DFT results

Formula	Symmetry	Case	Method	Result	measured
ZrMo₃S₈	Pmm2	-2.4% biaxial strain in the (010) plane	PBE+D3(BJ)	unit cell dimension a 3.150 Å; lattice constant b 12.05 Å; c-axis lattice parameter 5.499 Å; ρ 5.055 g cm⁻³; average nearest-neighbour interatomic distance 2.409 Å; minimum distance from Zr to its nearest neighbors 2.477 Å	-
PdAuAgSb	R3̄m	at 5 GPa	PBE	unit cell dimension a 4.663 Å; c-axis lattice parameter 22.98 Å; ρ 12.27 g cm⁻³; average nearest-neighbour interatomic distance 2.847 Å; average distance from the Sb site to its 8 nearest neighbors 2.861 Å	-
elemental tin (Sn)	Imma	-	PBEsol	unit cell dimension a 5.820 Å; lattice constant b 5.834 Å; c-axis lattice parameter 3.165 Å; ρ 7.337 g cm⁻³; average nearest-neighbour interatomic distance 3.019 Å	Sn (white, I41/amd): density = 7.304 g/cm³ (293.15 K)
Ba₂TiVS₆	P3̄m1	+1% biaxial strain in the (0001) plane	PBE	unit cell dimension a 6.855 Å; c-axis lattice parameter 5.642 Å; ρ 4.092 g cm⁻³; average nearest-neighbour interatomic distance 2.593 Å; minimum distance from Ba to its nearest neighbors 3.400 Å; maximum first-shell bond length around barium 3.523 Å	-
TiSiC₂	Cm	+1.2% biaxial strain in the (001) plane	PBE	unit cell dimension a 37.30 Å; lattice constant b 3.248 Å; c-axis lattice parameter 5.558 Å; ρ 3.456 g cm⁻³; average nearest-neighbour interatomic distance 1.941 Å; minimum distance from C to its nearest neighbors 1.875 Å	-
Sn₃S₅Se	P3m1	-1.5% uniaxial strain along [0001]	PBE+D3(BJ)	unit cell dimension a 3.698 Å; c-axis lattice parameter 17.21 Å; ρ 4.851 g cm⁻³; average nearest-neighbour interatomic distance 2.599 Å; minimum distance from Se to its nearest neighbors 2.683 Å; maximum first-shell bond length around selenium 2.683 Å	-
cadmium silicon diarsenide (CdSiAs₂)	P3m1	at 1 GPa	LDA	unit cell dimension a 3.988 Å; c-axis lattice parameter 6.768 Å; ρ 5.172 g cm⁻³; average nearest-neighbour interatomic distance 2.382 Å; minimum distance from Cd to its nearest neighbors 2.509 Å; maximum first-shell bond length around cadmium 2.594 Å	CdSiAs2 (chalcopyrite, I-42d) at ambient pressure: density = 5.117 g/cm³ (X-ray)
Ba3ZrTi2O9	Cmm2	-0.8% biaxial strain in the (100) plane	PBEsol	unit cell dimension a 5.724 Å; lattice constant b 16.96 Å; c-axis lattice parameter 4.125 Å; ρ 6.160 g cm⁻³; average nearest-neighbour interatomic distance 2.105 Å; minimum distance from Ba to its nearest neighbors 2.751 Å	-
SrHg	Pm3̄m	-	r2SCAN	unit cell dimension a 3.975 Å; ρ 7.622 g cm⁻³; average nearest-neighbour interatomic distance 3.442 Å	a = 3.946 Å (Guinier powder X-ray diffraction)
GaAlNAs	R3m	-	PBE	unit cell dimension a 3.549 Å; c-axis lattice parameter 18.25 Å; ρ 4.646 g cm⁻³; average nearest-neighbour interatomic distance 2.110 Å; minimum distance from Ga to its nearest neighbors 1.997 Å; maximum first-shell bond length around gallium 1.997 Å	-
PbCdTe2	Pmn21	-	PBE	unit cell dimension a 4.674 Å; lattice constant b 12.16 Å; c-axis lattice parameter 4.899 Å; ρ 6.854 g cm⁻³; average nearest-neighbour interatomic distance 2.952 Å	-
LaFe₂	Fd3̄m	no spin	PBEsol	unit cell dimension a 7.183 Å; ρ 8.982 g cm⁻³; average nearest-neighbour interatomic distance 2.686 Å	-
AlB3N4	Imm2	-	r²SCAN+D3(BJ)	unit cell dimension a 2.631 Å; lattice constant b 13.36 Å; c-axis lattice parameter 4.689 Å; ρ 2.326 g cm⁻³; average nearest-neighbour interatomic distance 1.495 Å; minimum distance from N to its nearest neighbors 1.363 Å	-
cubic PbTiO3	Pm-3m	-	PBE	unit cell dimension a 3.967 Å; ρ 8.064 g cm⁻³; average nearest-neighbour interatomic distance 2.148 Å	a = 3.96 Å (cubic perovskite); PbTiO3 (P4mm): density = 7.9 g/cm³ (single crystal)
GeSiCSn	Cm	-	PBE	unit cell dimension a 13.58 Å; lattice constant b 3.153 Å; c-axis lattice parameter 7.239 Å; ρ 5.104 g cm⁻³; average nearest-neighbour interatomic distance 2.107 Å; conventional unit cell angle β 103.6 °	-
CdZnW2O8	P2	at 20 GPa	PBEsol	unit cell dimension a 4.680 Å; lattice constant b 5.569 Å; c-axis lattice parameter 4.869 Å; ρ 8.813 g cm⁻³; average nearest-neighbour interatomic distance 1.862 Å; minimum distance from Zn to its nearest neighbors 1.975 Å	-